Calculated properties

PBEsol run on InV₂ (Cmcm) (remark: doubtful: two programs disagree under PBEsol) finished: extinction coefficient at 589 nm = 3.587
r2SCAN run on IrAgCo₄ (P4/mmm) finished: volume = 12.7 Å³/atom
r2SCAN run on TiMoCo6 (P-6m2), -2% biaxial strain in the (0001) plane finished: strain normal to the (0001) plane = 1.181 %
r2SCAN run on ZnGaInO₄ (R3m), (112̄0) plane strained biaxially by +3% finished: electron effective mass = 0.21 m_e [experiment: unstrained ZnGaInO4 (R-3m): electron mass = 0.2 m_e (Seebeck coefficient against carrier density)]
PET-OMat-S (machine-learned potential) run on Fe5In (P-3m1) finished: formation energy = 0.12 eV/atom
GFN1-xTB (tight binding) run on Bi₂Te₃ (Fdd2), (100) plane strained biaxially by -1% (remark: doubtful: it relaxed to a cell whose proportions differ from the given one's by over 8%) finished: volume = 28.7 Å³/atom [experiment: unstrained Bi2Te3 (R-3m): volume = 33.95 Å³/atom (diffraction)]
PBEsol run on Pb₂Ga₄Ca₃ (C2/m) finished: density of states within about 0.2 eV of the Fermi level = 0.317 states/eV per atom
LDA run on Ge₈SiC₇ (P3m1) finished: volume = 12.9 Å³/atom
rVV10 run on C₅H₄F₂OS₂ (C2/c) finished: volume = 12.6 Å³/atom
PET-OMat-S (machine-learned potential) run on AlY₃N (Pm3̄m) finished: bulk modulus = 84 GPa
SevenNet-l3i5 (machine-learned potential) run on FeTi2S4 (Fd-3m) (remark: not the ground state; without LO-TO splitting) finished: highest zone-center phonon = 411 cm-1
HSE06 run on WV₂HfO₁₀ (P4), at a pressure of 7.5 GPa finished: onset of strong absorption (10 per μm) = 4.625 eV, reflectance at 589 nm = 14.94 %, refractive index at 589 nm = 2.260, extinction coefficient at 589 nm = 0.000, refractive index at 193 nm = 2.125, extinction coefficient at 193 nm = 1.325
PBEsol run on ordered Ba₀.₂₅Sr₀.₂₅Ca₀.₅ZnSn (C2/m) finished: formation energy = -0.54 eV/atom
r2SCAN+D3(BJ) run on CF₂OS (P2₁/c), (010) biaxial strain, ε∥ = -2.25%, ε⊥ = 0 (remark: doubtful) finished: hole mass (harmonic mean over directions) = 3.252 m_e
SCAN run on Y₂C₃N₆ (C2/m), (001) plane strained biaxially by -1.2% finished: electron effective mass = 0.80 m_e
r2SCAN run on Pb₅Ba₃O₈ (I4mm) finished: lattice constant a = 8.573 Å, lattice constant c = 8.781 Å, density = 8.111 g/cm³, mean distance to the nearest neighbour = 2.352 Å